PBE run on InGaNAs (space group R3m, rhombohedral), cadmium-on-indium substitution (CdIn), site fraction 1/7 finished: lattice constant a = 3.786 Å, c = 18.93 Å, mean distance between the dopant and its 3 nearest neighbours = 2.376 Å, change in cell volume per atom = -0.223 %
PBEsol run on β-Si₃N₄, oxygen-on-nitrogen substitution (ON) (site 1 of 2), doped with 6.25% oxygen finished: lattice constant a = 7.650 Å, c = 2.924 Å, mean distance between the dopant and its 3 nearest neighbours = 1.813 Å, change in cell volume per atom = 0.960 %
PBE+D3(BJ) run on NbW₂S₆ (space group Cm, monoclinic) finished: lattice constant a = 11.95 Å, b = 3.210 Å, c = 9.486 Å, volumetric mass density = 6.852 g/cm³, mean nearest-neighbour distance = 2.411 Å, conventional unit cell angle β = 119.6 °
r2SCAN run on chalcopyrite LiGaSe₂, silver-on-lithium substitution (AgLi), site fraction 1/8 finished: lattice constant a = 5.892 Å, c = 10.84 Å, mean distance between the dopant and its 4 nearest neighbours = 2.631 Å, change in cell volume per atom = 0.845 %
r2SCAN run on wurtzite GaAs (space group P6₃mc, hexagonal) finished: lattice constant a = 3.994 Å, c = 6.587 Å, volumetric mass density = 5.280 g/cm³, mean nearest-neighbour distance = 2.451 Å, mean As–neighbor distance (4 nearest neighbors) = 2.454 Å [observed: a = 3.989, c = 6.564 Å (powder); GaAs (zincblende, F-43m): density = 5.36 g/cm³]
PBE run on HfZr3O8 (space group Amm2), Nb substituting for Zr (site 1 of 2), 1 in 6 finished: lattice constant a = 3.611 Å, b = 7.216 Å, c = 10.48 Å, mean distance between the dopant and its 4 nearest neighbours = 2.009 Å, change in cell volume per atom = -0.779 %
PBEsol run on Fe₂Co₃Cu₃ (space group P4mm, tetragonal), zinc-on-copper substitution (ZnCu) (next to 4 Co, 4 Cu and 4 Fe), doped with 16.7% zinc finished: lattice constant a = 3.589 Å, c = 6.872 Å, mean distance between the dopant and its 12 nearest neighbours = 2.515 Å, change in cell volume per atom = 0.794 %
PBEsol run on Ge₂Si₅ (space group C2/m, monoclinic) finished: lattice constant a = 6.729 Å, b = 3.885 Å, c = 22.28 Å
PBEsol run on AlN, carbon-on-nitrogen substitution (CN), -0.5% equibiaxial strain parallel to (0001), C doping level 12.5% finished: lattice constant a = 3.098 Å, c = 5.078 Å, mean distance between the dopant and its 4 nearest neighbours = 1.944 Å, change in cell volume per atom = 1.598 %
PBE run on Li₂Si₂O₅ (space group P2, monoclinic), boron-on-silicon substitution (BSi), site fraction 1/8 finished: lattice constant a = 5.861 Å, b = 4.794 Å, c = 7.851 Å, mean distance between the dopant and its 4 nearest neighbours = 1.482 Å, change in cell volume per atom = -2.477 %
rev-vdW-DF2 run on MnGeCl6 (space group R3) finished: lattice constant a = 6.163 Å, c = 17.19 Å, volumetric mass density = 2.999 g/cm³, mean nearest-neighbour distance = 2.353 Å, average interlayer spacing = 5.729 Å
r2SCAN run on TiSi (space group Cmmm) finished: lattice constant a = 3.637 Å, b = 4.175 Å, c = 3.799 Å